Hg₅ZnS₂Te₄ (P3m1) by r²SCAN (remark: without LO-TO splitting) => highest phonon wavenumber at q = 0 (without LO–TO splitting) 298 1/cm
Mn2Al3Ga3 (P2/m) by PBEsol => V/N 13.7 Å³ per atom
Mg₃Pt₂Sn₄ (C2/m) by PBEsol => ΔHf -0.39 eV atom⁻¹
TaRuCo₂ (P4/mmm), +1.2% [100] uniaxial strain by BEEF-vdW (remark: without LO-TO splitting) => highest phonon wavenumber at q = 0 (without LO–TO splitting) 234 1/cm
Ti₂PtNiSi₂ (R3m), -1.2% [11-20] uniaxial strain by r²SCAN => unit-cell edge length a 4.040 angstrom, c-axis length 19.88 angstrom, calculated density 7.251 g cm⁻³, average nearest-neighbor distance 2.420 angstrom, minimum distance from Pt to its nearest neighbors 2.495 angstrom, longest center-to-vertex distance in the Pt coordination polyhedron 2.555 angstrom
W₅Co₂Ni₅ (C2/m) by HSE06 => theoretical bandgap energy 0.00 eV
Sn₂SeTe, two-dimensional crystal, -1% in-plane biaxial strain by PBEsol => ionisation energy 3.91 eV
MnCo3Pt2Ni2 (P-4m2), at 8 GPa by PBEsol => density of electronic states g(E) within roughly 0.2 eV on either side of the Fermi level 1.137 states/eV per atom, spin polarization near the Fermi level -11.32 %, highest spin magnetic moment among all atomic sites 3.090 Bohr magnetons
RhCu₁₁ (C2/m) by PBEsol => ΔHf 0.01 eV atom⁻¹
Ti₂HfIr₂CoAl₂ (P-4m2) by PBEsol => lowest zone-center optical phonon frequency (negative if imaginary) 86.63 1/cm
TaRu4Al3 (P4/mmm) by PBEsol => lowest zone-center optical phonon frequency (negative if imaginary) 132.4 1/cm
Ca₂MgHgAs₄ (I-4m2), with the lattice vectors of Ba₂MgHgAs₄ by r²SCAN => average nearest-neighbor distance 2.947 angstrom, average nearest-neighbor distance at the 8-coordinate Ca site 3.345 angstrom
triiron aluminide (I4/mmm), -1% biaxial strain parallel to (001) by SevenNet-l3i5 (machine-learned potential) => V/N 12.0 Å³ per atom
SrBi4O6Br2 (I4/mmm) by SevenNet-0 (machine-learned potential) (remark: doubtful: it includes the strain energy of another functional's geometry) => ΔHf -1.46 eV atom⁻¹
Fe₃Ni₂ (P4/mmm), +0.8% [100] uniaxial strain by PBEsol => net magnetization 1.70 Bohr magnetons per atom [observed: unstrained Fe0.6Ni0.4 (alloy, Fm-3m): saturation moment per atom = 1.673 μB (5 K, SQUID magnetometry)]
C₉H₅N (P-1) by r²SCAN+D3(BJ) (remark: doubtful) => average electron effective mass 2.09 m₀